Simulation summary

Crystal & Symmetry & System & lab value & Method & Result \\
\hline
VNiSb & F-43m, No. 216 & - & - & r2SCAN & spectrally averaged (700–1350 nm) volume-normalised absorption of a small nanosphere in water 4.8 μm² per μm³; spectrally averaged (400–700 nm) volume-normalised absorption of a small nanosphere in water 8.5 μm² per μm³ \\
LaMgCd & P-6m2 & - & - & PBEsol & calculated energy band gap 0.00 eV \\
SrIn2Se2 & R-3m & - & - & r2SCAN+rVV10 & hole effective mass in the heaviest direction 0.69 mₑ; splitting between the top two valence bands at the VBM 2.52 eV; closest approach in energy of the next band to the lowest conduction band in the vicinity of the CBM 0.48 eV; minimum splitting between the top two valence bands near the VBM 2.38 eV; splitting between the spin-up and spin-down conduction band minima 0.00 eV; absolute VBM offset between spin channels 0.00 eV \\
K₄Ba₂As₂O & I4/mmm, No. 139 & - & - & r2SCAN+rVV10 & E_form -1.16 eV/atom \\
KTaTe2 & P63/mmc & temperature: 600, bands: hse06 & - & Boltzmann transport at a constant relaxation time (r2SCAN's bands fitted to HSE06's, with spin-orbit coupling) & S (undoped, T = 600 K) 81 μV K⁻¹ \\
Cs₃H(SH)₂ & Amm2, No. 38 & - & - & r2SCAN & density 3.52 g/cm3; decomposition energy (negative if stable) 69 meV/atom; cohesive energy of the solid 2.61 eV/atom \\
ScBC & P-6m2, No. 187 & - & - & PBEsol & total magnetic moment per atom 0.00 Bohr magnetons per atom \\
SnTa₂O₆ & C2/c, No. 15 & - & - & r2SCAN+rVV10 & calculated Kane energy parameter of the lowest vertical band-to-band transition 0.00 eV \\
Nd₃CuSnS₇ & P6₃, No. 173 & - & - & PBEsol & mean atomic volume 21.7 Å^3/atom \\
Sr₂PtCuAs₂ & P-6m2, No. 187 & - & - & r2SCAN & total magnetic moment per atom 0.00 Bohr magnetons per atom \\
Ba₂Pt₂S & R-3m, No. 166 & - & - & HSE06 & E_form -1.38 eV/atom \\
YInTe₃ & P3m1, No. 156 & - & - & optB86b-vdW & E_form -0.83 eV/atom \\
AgBiHgS3 & Cc & - & - & HSE06 & calculated E_g^dir 2.17 eV \\
CuScTe₂ & P3m1, No. 156 & - & - & HSE06 & calculated E_g^dir 1.50 eV \\
LuTeI & Cmcm, No. 63 & - & - & DD-r2SCANH with spin-orbit coupling & calculated energy band gap 2.35 eV \\
CdSb₂S₃Br₂ & C2/m, No. 12 & - & - & r2SCAN+D4 & total magnetic moment per atom 0.00 Bohr magnetons per atom \\
Na₂TlNb₃O₉ & P3c1, No. 158 & - & - & r2SCAN+rVV10 & mean atomic volume 12.6 Å^3/atom \\
VRh₂B₂ & P3₁, No. 144 & - & - & r2SCAN & mean atomic volume 10.5 Å^3/atom \\
BaBr₂F & C2/c, No. 15 & - & - & r2SCAN+rVV10 & E_form -2.57 eV/atom \\
NaTl₂GaF₆ & Fm-3m, No. 225 & - & - & DD-r2SCANH with spin-orbit coupling & calculated energy band gap 7.03 eV \\
Zr₄CN₃ & P4/mmm, No. 123 & temperature: 300 & - & PET-OMAD, anharmonic (SCPH), static frequency at 300 K, on a structure that the potential relaxed and DFT didn't & static frequency of the lowest-lying zone-centre optic mode at 300 K by SCPH with a machine-learning interatomic potential 136 cm⁻¹ \\
LiCaFeN₂ & C2/m, No. 12 & - & - & r2SCAN & maximum local magnetic moment 1.79 μ_B; net magnetization 0.00 T; min(E_non-FM) − E_FM -365 meV per magnetic atom \\
bismuth orthoniobate & Cc, No. 9 & - & BiNbO4 (P-1): volume 13.55 Å³/atom (diffraction) & r2SCAN+rVV10 & mean atomic volume 13.9 Å^3/atom \\
chalcopyrite silver indium disulfide & - & - & - & r2SCAN & E_form -0.58 eV/atom \\